First-principles data

r²SCAN+rVV10 gives N_{C} in Ni₃AuC [Pm3̄m, cubic] (1-in-7 replacement) a N(E) within ~0.4 eV of EF of 0.833 states/eV per atom, an electron spin polarization in an energy window around EF of -21.66 %, a total spin magnetic moment of the cell of 6.591 μ_B and a max. atomic spin moment ms of 0.325 μ_B.
r2SCAN meta-GGA predicts that Li substituting for V in D022 VAl3 [I4/mmm] (1 in 9) has a N(E) within ~0.4 eV of EF of 0.257 states/eV per atom.
OFR2 predicts that Al_{Ti} in Ni3Sn-type Ti₃In (1-in-18 replacement) has a N(E) within ~0.4 eV of EF of 1.190 states/eV per atom.
DFT-LDA predicts that Ni₂CuAl₄ [Cm, monoclinic] has a N(E) within ~0.4 eV of EF of 0.420 states/eV per atom.
SOGGA11 gives neutral Va_{Al} in TiMo₅Al₂ [R3̄m, rhombohedral] (32-site supercell) a N(E) within ~0.4 eV of EF of 0.787 states/eV per atom.
r2SCAN meta-GGA gives Zr₆NiGa₂ [P6̄2m, hexagonal] a N(E) within ~0.4 eV of EF of 1.011 states/eV per atom.
r2SCAN meta-GGA predicts that neutral Hᵢ in Nb₈Pd [I4/mmm, tetragonal] (27-site supercell) has a N(E) within ~0.4 eV of EF of 0.824 states/eV per atom.
r2SCAN meta-GGA predicts that MnCu₄Sn [Cm, monoclinic] has a N(E) within ~0.4 eV of EF of 0.196 states/eV per atom and a max. atomic spin moment ms of 4.325 μ_B. In the lab, MnCu4Sn (F-43m) shows an ordered moment of 4.7 μB (for Mn, at 22 K, by neutron diffraction).
DFT (PBEsol) predicts that Sn substituting for Si in TiSi2 [P3212] (1 in 18) has a N(E) within ~0.4 eV of EF of 0.422 states/eV per atom.
HSE06 hybrid DFT predicts that Cd_{Zr} in ZrNi₂Si₂ [I4/mmm, tetragonal] (1-in-5 replacement) has a N(E) within ~0.4 eV of EF of 0.340 states/eV per atom.
HSE06 hybrid DFT predicts that Au₂Cu₃InSn₆ [Cm, monoclinic] has a N(E) within ~0.4 eV of EF of 0.297 states/eV per atom.
HSE06 hybrid DFT predicts that ScPt₂Zn [I4/mmm, tetragonal] has a N(E) within ~0.4 eV of EF of 0.251 states/eV per atom.
r2SCAN meta-GGA gives SrRh₂P₂ [I4/mmm, tetragonal] a N(E) within ~0.4 eV of EF of 0.631 states/eV per atom.
vdW-DF3-opt2 gives neutral Sc_{Pt} in Sc₄IrPt₂Zn [R3̄m, rhombohedral] (32-site supercell) a N(E) within ~0.4 eV of EF of 0.718 states/eV per atom.
HSEsol gives neutral Zr_{W} in ZrV₄W [F4̄3m, cubic] (24-site supercell) a N(E) within ~0.4 eV of EF of 1.007 states/eV per atom.
DFT (PBEsol) predicts that Cr substituting for V (6-fold site) in Ta4V9 [R-3m] (1 in 36) has a N(E) within ~0.4 eV of EF of 1.115 states/eV per atom.
r2SCAN meta-GGA predicts that Ge_{Si} in HoMn₂Si₂ [I4/mmm, tetragonal] (doped with 25% germanium) (remark: doubtful: the cell isn't fully relaxed) has a N(E) within ~0.4 eV of EF of 0.760 states/eV per atom, an electron spin polarization in an energy window around EF of -8.58 %, a total spin magnetic moment of the cell of 9.129 μ_B and a max. atomic spin moment ms of 4.039 μ_B.
DFT (PBEsol) gives Nb₄ReMo [P2/m, monoclinic] a N(E) within ~0.4 eV of EF of 0.624 states/eV per atom.
DFT (PBEsol) predicts that B_{C} (site 3 of 3) in Ti₄TaAl₂C₃ [R3m, rhombohedral] (1-in-12 replacement) has a N(E) within ~0.4 eV of EF of 0.360 states/eV per atom.
r²SCAN+SOC predicts that Zr₄Au₃In [P4/mmm, tetragonal] has a N(E) within ~0.4 eV of EF of 0.911 states/eV per atom.
SCAN+rVV10 gives vanadium at the Hf position in HfAsP [P4/nmm, tetragonal] (1-in-8 replacement) a N(E) within ~0.4 eV of EF of 0.306 states/eV per atom.
MS0 gives WPt₅ [Cmmm, orthorhombic] a N(E) within ~0.4 eV of EF of 0.877 states/eV per atom.
HISS predicts that Ag_{Au} in Ni₂AuSe₃ [P3̄m1, trigonal] (1-in-6 replacement) has a N(E) within ~0.4 eV of EF of 0.131 states/eV per atom.
r2SCAN meta-GGA predicts that Ge substituting for C (site 2 of 6) in Ta3TiV2C6 [P3m1] (1 in 24) (remark: doubtful: the cells may differ in a second way, such as a distortion that only some of them made, so their differences needn't come from the stated change) has a N(E) within ~0.4 eV of EF of 0.368 states/eV per atom.
optB88-vdW gives RhPt4Pd7 [P-3m1] a N(E) within ~0.4 eV of EF of 1.646 states/eV per atom.
DFT (PBEsol) gives a neutral Ni-on-Mn antisite in MnNi3 [I4/mmm] (32-atom cell) (remark: not the ground state) a N(E) within ~0.4 eV of EF of 1.543 states/eV per atom, an electron spin polarization in an energy window around EF of 3.29 %, a total spin magnetic moment of the cell of 30.83 μ_B and a max. atomic spin moment ms of 2.856 μ_B.
r2SCAN meta-GGA predicts that neutral Hᵢ in Ti₃CuZn₂ [P4/mmm, tetragonal] (24-site supercell) has a N(E) within ~0.4 eV of EF of 0.988 states/eV per atom.
rVV10 predicts that HfSnPt2Se8 [P-1] has a N(E) within ~0.4 eV of EF of 0.260 states/eV per atom.
rev-vdW-DF2 predicts that Ti₂CoCu₃Al₂ [Pm, monoclinic] has a N(E) within ~0.4 eV of EF of 0.701 states/eV per atom.
HSE06 hybrid DFT predicts that neutral Y_{La} in LaYCo₂ [Amm2, orthorhombic] (28-site supercell) has a N(E) within ~0.4 eV of EF of 0.552 states/eV per atom.
mBEEF gives Ag substituting for Rh in Hf3RhCu2Al3 [P31m] (1 in 6) a N(E) within ~0.4 eV of EF of 0.581 states/eV per atom.
r²SCAN+SOC predicts that Si substituting for Al in Ti2MnPt2CuAl2 [P-4m2] (1 in 8) has a N(E) within ~0.4 eV of EF of 0.436 states/eV per atom.